Calculated properties

Compound & Space group & System & experiment & Functional & Remark & Result \\
\hline
Ir$_{9}$O(010) slab & Cmcm, #63 & slab: large & - & r2SCAN & - & H adsorption energy (r2SCAN) -1.11 eV; ΔE$_{ads}$(CH$_{3}$) at the r²SCAN level 0.38 eV; r2SCAN adsorption energy of H relative to that of CH$_{3}$ -1.49 eV \\
ScInSiO$_{5}$(100) slab & Pnma, #62 & - & - & r2SCAN & - & surface energy 0.86 J/m^2 \\
Mg$_{2}$ZnS$_{3}$ & Cmc2$_{1}$, #36 & - & - & r2SCAN & - & splitting between the lowest and next conduction bands at the conduction band minimum 1.05 eV; minimum splitting between the top two valence bands near the VBM 0.00 eV; hole effective mass in the lightest direction 0.81 m_0; m$_{h}$* along the heaviest direction 2.39 m_0; splitting between the spin-up and spin-down valence band maxima 0.00 eV; vertical energy spacing from the valence band edge to the next band below 0.05 eV \\
Ga2Al3Sb5 & Imm2 & - & - & r²SCAN+rVV10 & - & shallow-donor binding energy in the hydrogenic effective-mass approximation 14.4 meV; effective donor Bohr radius a$_{D}$ 38.0 angstrom; static relative permittivity ε$_{r}$ screening a point charge 13.0 \\
GaSn$_{2}$Bi & I$\bar{4}$2d, #122 & - & - & r²SCAN+rVV10 & - & modulus of rigidity 21 GPa; E 55 GPa \\
NaCl-type InSe & - & - & - & r²SCAN+rVV10 & - & magnetic moment 0.00 μB/atom \\
KSc18Te21 & P-62m & - & - & r²SCAN+rVV10 & - & modulus of rigidity 19 GPa; E 47 GPa \\
ordered Li$_{2}$Hf$_{0.75}$Ti$_{0.25}$N$_{2}$ & Pm, #6 & - & - & HSE06 & - & bandgap calculated with spin–orbit coupling (SOC) 2.53 eV \\
Cs$_{2}$Te$_{2}$ & Pbam, #55 & - & - & r²SCAN+rVV10 & - & modulus of rigidity 10 GPa; E 25 GPa \\
SnO & Pca21 & - & SnO (P4/nmm): cohesive energy 4.338 eV per atom (atomisation enthalpy at 298 K); SnO (cubic or tetragonal): density 6.446 g/cm³ & r²SCAN+rVV10 & - & crystal density 5.88 g/cm3; decomposition energy (negative if stable) 59 meV/atom; cohesive energy of the solid 4.56 eV/atom \\
ZrRhSb & Pnma, #62 & - & - & r2SCAN & - & incompressibility 153 GPa \\
WB$_{2}$ & R$\bar{3}$m, #166 & - & WB2 (P6/mmm): volume 8.03 Å³/atom (diffraction) & PBEsol & - & volume 9.2 Å3/atom \\
Nb$_{2}$Mn$_{4}$Si$_{5}$(011) slab & Ibam, #72 & - & - & r2SCAN & - & ΔE$_{ads}$ of undissociated NH$_{3}$ at the r²SCAN level -1.37 eV \\
YCo4B4 & P42/nmc & (001) surface & - & RPBE & - & H adsorption energy (RPBE) -0.81 eV; S adsorption energy (RPBE) -2.78 eV; RPBE adsorption energy difference E$_{ads}$(H) − E$_{ads}$(S) 1.97 eV \\
SrFe$_{2}$Ni$_{3}$ & P6/mmm, #191 & - & - & r2SCAN & - & magnetic moment 1.24 μB/atom \\
LuRh$_{2}$B$_{2}$(001) slab & I4/mmm, #139 & - & - & r2SCAN & on (001), nearest to B and Lu & r2SCAN dissociative adsorption energy of CH$_{4}$ (adjacent fragments) -0.62 eV \\
BaRh$_{2}$P$_{4}$(312) slab & I4/mmm, #139 & - & - & r2SCAN & - & surface energy 0.82 J/m^2 \\
CaWN2 & P21/m & - & - & r2SCAN & - & crystal density 9.08 g/cm3; decomposition energy (negative if stable) 165 meV/atom; cohesive energy of the solid 5.84 eV/atom; D(E$_{F}$) 0.17 per eV per atom \\
Li$_{2}$Ca$_{2}$SiTe & P2$_{1}$/c, #14 & - & - & r2SCAN & - & formation energy from the elements -0.91 eV/atom \\
MgCd$_{2}$Se$_{3}$ & Cmc2$_{1}$, #36 & - & - & r²SCAN+rVV10 & - & modulus of rigidity 15 GPa; E 41 GPa \\
K$_{8}$Ba$_{7}$Nb$_{8}$PoS$_{32}$ & P1, #1 & - & - & r2SCAN & - & crystal density 3.22 g/cm3; decomposition energy (negative if stable) 21 meV/atom; cohesive energy of the solid 4.60 eV/atom \\
CuInZrSe$_{3}$ & Cmcm, #63 & - & - & r²SCAN+rVV10 & - & modulus of rigidity 25 GPa; E 63 GPa \\
Bi7Ni4AsO24 & Cmme & - & - & r²SCAN+U & - & volume 12.2 Å3/atom \\
NiPd$_{3}$(102) slab & P4/mmm, #123 & - & - & r2SCAN & - & work function φ 4.94 eV \\
ordered CaTe$_{0.2}$Se$_{0.8}$ & R$\bar{3}$m, #166 & - & - & r²SCAN+rVV10 & - & volume 26.9 Å3/atom \\
Ba$_{2}$Th$_{3}$CSb$_{3}$(10$\bar{1}$2) slab & P6$_{3}$/mcm, #193 & - & - & r2SCAN & - & work function φ 2.52 eV \\
Cu$_{2}$NiAl & P4/mmm, #123 & - & - & r2SCAN & - & incompressibility 169 GPa \\
Ag$_{4}$PbMg$_{7}$Ga$_{4}$Se$_{16}$ & P$\bar{4}$, #81 & - & - & HSEsol & - & calculated band-gap energy 1.24 eV \\
PdGaGe2Ir2Te3 & P21/c & - & - & r²SCAN+rVV10 & - & crystal density 9.91 g/cm3; cohesive energy of the solid 4.68 eV/atom \\
NaU2Hf4P7 & P63/mmc & - & - & r2SCAN & - & crystal density 8.43 g/cm3; decomposition energy (negative if stable) 18 meV/atom; cohesive energy of the solid 5.65 eV/atom; D(E$_{F}$) 0.39 per eV per atom \\
Ni$_{5}$AlGe(001) slab & P4/mmm, #123 & slab: large & - & RPBE & - & C adsorption energy (RPBE) 0.65 eV; O adsorption energy (RPBE) -0.17 eV; RPBE adsorption energy difference E$_{ads}$(C) − E$_{ads}$(O) 0.82 eV \\
NbSe$_{2}$ & Pm, #6 & - & - & r²SCAN+rVV10 & - & magnetic moment 0.00 μB/atom \\